We ran r2SCAN on Au₂InSn in No. 187 (superlattice, 1/1 stacking) and found that its formation energy is -0.2 eV/atom. We ran PET-OMAD-S (machine-learned potential) on MgZr₂In in No. 123 and found that its elastic constant C44 is 72.76 GPa, its Poisson's ratio (Hill average) is 0.316, its longitudinal speed of sound in a polycrystal is 4.495 km/s, its transverse speed of sound in a polycrystal is 2.332 km/s and its elastic Debye temperature is 281.6 K. We ran r2SCAN on scheelite-type BaMoO₄ in No. 88 (remark: doubtful: two programs disagree under PBEsol) and found that its hole mass (harmonic mean over directions) is 3.235 m_e. When PtAl (P213) is measured, the band gap is 0 eV (a metal, no gap). When B2 PtAl in No. 221 is calculated with r2SCAN, the computed band gap is 0.0 eV. We ran HISS on Ti2AgAu in Pmm2 (3 + 3 superlattice) and found that its net magnetic moment is 0.8 μB/atom. When Cs₂LuScTe₄ in No. 166 (superlattice, 1/1 stacking) is calculated with r2SCAN+D3(BJ), the formation energy is -1.5 eV/atom. When Cr2Ru3Rh3Zn4 in Pmmm (1 + 1 superlattice) is calculated with PBEsol, the mean distance from Ru to its 8 nearest neighbours is 2.558 Å. When CoAu₂Ni₂ in No. 107 is calculated with MACE-MPA-0 (machine-learned potential), the volume is 14 Å³/atom. We ran PBEsol on Y₂Fe₂In in No. 65 and found that its volume is 20 Å³/atom. We ran vdW-DF-cx on In₂SbAs in No. 123 (superlattice, 1/1 stacking) and found that its density of states within about 0.4 eV of the Fermi level is 0.571 states/eV per atom. When AgBi in Pmma is calculated with rSCAN (remark: doubtful), the refractive index at 589 nm is 2.028. We ran rSCAN on Hf3Ti3Al2 in Pmm2 (1 + 1 superlattice) and found that its density of states within about 0.4 eV of the Fermi level is 0.862 states/eV per atom.